r2SCAN+U gives Ba2MnNbO6 in I4/mmm, #139 a max. atomic moment of 3.34 μB, a saturation magnetization of 0.00 T and a min(E_non-FM) − E_FM of -9 meV per magnetic atom.
r²SCAN gives Sc2MnSi2 in C2/m, #12 a max. atomic moment of 3.05 μB, a saturation magnetization of 0.00 T, a magnitude of the spin polarization at the Fermi level of 0.0 % and a min(E_non-FM) − E_FM of -132 meV per magnetic atom.
r2SCAN+U predicts that Sr2CoOsO6 in P-1, #2 has a max. atomic moment of 2.62 μB, a saturation magnetization of 0.00 T, a magnitude of the spin polarization at the Fermi level of 0.0 % and a min(E_non-FM) − E_FM of -17 meV per magnetic atom.
r²SCAN predicts that GdNi8BeSi4 in I4/mcm, #140 (remark: the magnetic order is undecided) has a max. atomic moment of 7.07 μB, a saturation magnetization of 0.00 T, a magnitude of the spin polarization at the Fermi level of 0.0 % and a min(E_non-FM) − E_FM of -1 meV per magnetic atom.
r2SCAN+U+rVV10 predicts that 2H-barium cobaltite in P6_3/mmc, #194 (remark: the magnetic order is undecided) has a max. atomic moment of 0.96 μB, a saturation magnetization of 0.18 T and a min(E_non-FM) − E_FM of 0.0 meV per magnetic atom. In the lab, it shows an ordered moment of 0.53 μB (hexagonal, chains of face-sharing CoO6 octahedra, for Co, neutron powder diffraction).
r²SCAN gives K2La2MnO5 in R3m, #160 a max. atomic moment of 3.93 μB, a saturation magnetization of 0.00 T and a min(E_non-FM) − E_FM of -94 meV per magnetic atom.
r²SCAN predicts that Fe6NiZnC in I-4m2 has a max. atomic moment of 2.63 μB, a saturation magnetization of 1.87 T, a magnitude of the spin polarization at the Fermi level of 67 % and a min(E_non-FM) − E_FM of 105 meV per magnetic atom.
r2SCAN+U predicts that CrSbF8 in C2/c, #15 (remark: the magnetic order is undecided) has a max. atomic moment of 2.42 μB, a saturation magnetization of 0.21 T and a min(E_non-FM) − E_FM of 0.0 meV per magnetic atom.
r²SCAN predicts that TaCrP in Pnma, #62 has a max. atomic moment of 1.69 μB, a saturation magnetization of 0.52 T, a magnitude of the spin polarization at the Fermi level of 2 % and a min(E_non-FM) − E_FM of 40 meV per magnetic atom.
r2SCAN+rVV10 predicts that RbCuMn3Te4 in Imm2 (remark: the magnetic order is undecided) has a max. atomic moment of 4.26 μB, a saturation magnetization of 0.00 T, a magnitude of the spin polarization at the Fermi level of 0.0 % and a min(E_non-FM) − E_FM of -194 meV per magnetic atom.
r²SCAN gives TiVMn in Cmcm, #63 a max. atomic moment of 2.41 μB, a saturation magnetization of 0.09 T and a magnitude of the spin polarization at the Fermi level of 6 %.
r2SCAN+U gives NiTiO3 in C2 a max. atomic moment of 1.70 μB, a saturation magnetization of 0.00 T and a min(E_non-FM) − E_FM of -27.9 meV per magnetic atom. In the lab, NiTiO3 (R-3) shows an ordered moment of 2.25 μB (powder, for Ni, neutron diffraction) and a saturation moment per atom of 0.446 μB (in a saturating field, 1.5 K, pulsed-field magnetisation).